Computed values

| formula | symmetry | case | functional | remark | result | experiment |
|---|---|---|---|---|---|---|
| AgNi₈CuSn₂ | #156 | - | vdW-DF-cx | doubtful: it includes the strain energy of another functional's geometry | formation energy 0.05 eV/atom | - |
| NbSn | #198 | - | DFT-PBEsol | - | calculated band gap 0.00 eV | - |
| Mn2Ir3Zn | P4/mmm | - | OFR2 | not the ground state; doubtful: it relaxed to a cell whose proportions differ from the given one's by over 8% | volume 13.4 Å³/atom | - |
| Zr₃Sc₃Rh₄In₆ | #38 | - | DFT-r2SCAN | - | lattice constant a 6.666 Å; lattice constant b 12.88 Å; lattice constant c 7.435 Å; density 7.851 g/cm³; mean distance to the nearest neighbour 2.826 Å; shortest distance from Sc to its first shell of neighbours 2.774 Å | - |
| B20 CoGe | - | ε_biax = +0.75% in the (111) plane | DFT-PBEsol | - | volume 12.1 Å³/atom | - |
| LaF₃ | #194 | - | DFT-r2SCAN | - | volume 13.7 Å³/atom | volume 13.70 Å³/atom (diffraction) |
| Sc₂TaNbO₈ | #30 | +2.4% (001) biaxial strain, out-of-plane dimension fixed | MACE-MPA-0 (machine-learned potential) | - | energy relative to the unstrained cell 17.68 meV/atom; mean in-plane stress, positive in tension 9.421 GPa | - |
| C4H6O2S2 | P-1 | at 6 GPa | PBEsol+D3(BJ) | - | calculated smallest direct gap 2.389 eV | - |
| Pt4NiCu5 | P4/mmm | +2% biaxial strain in the (001) plane, other dimensions held | DFT-PBEsol | - | energy relative to the unstrained cell 13.76 meV/atom; mean in-plane stress, positive in tension 8.522 GPa | - |
| Ba₃Sr₃Pb₂SiGe₃ | #5 | - | SevenNet-0 (machine-learned potential) | - | lowest optical phonon at the zone centre (negative if imaginary) 37.58 cm⁻¹ | - |
| V4O9 | Pnma | +1.5% uniaxial strain along [010] | DFT-PBEsol | - | magnetic moment 0.14 μB/atom | - |
| SrCu₂TiS₄ | #23 | pressure: 3 GPa | GW (G0W0 from r2SCAN) | doubtful | calculated smallest direct gap 0.910 eV | - |